LDA predicts that InGaSe2Te [R3m] has an average volume per atom of 24.0 Å³ per atom.
PBEsol gives Sn3SiO8 [P2/m] an average volume per atom of 11.0 Å³ per atom.
Stillinger-Weber (force field) gives Cd2SSe [R3m] (R3m-ordered, unlike-pair fraction 38%) an average volume per atom of 26.2 Å³ per atom.
PBEsol gives TiRuBi [P-62m] (2 GPa) an average volume per atom of 18.1 Å³ per atom.
SevenNet-l3i5 (machine-learned potential) gives La3AgSiS7 [P63] ((0001)-plane biaxial strain: -1.5%) an average volume per atom of 22.8 Å³ per atom. Measurements on unstrained La3AgSiS7 (P63) find a volume of 22.67 Å³/atom (293 K, diffraction).
LDA gives TaNbC2 [P-6m2] ((0001)-plane biaxial strain: -2.4%) an average volume per atom of 10.7 Å³ per atom.
PBEsol gives In7P5As2 [R3m] an average volume per atom of 26.2 Å³ per atom.
CHGNet 0.3.0 (machine-learned potential) predicts that Co5Ni [P2/m] ((001)-plane biaxial strain: -0.75%) has an average volume per atom of 10.7 Å³ per atom.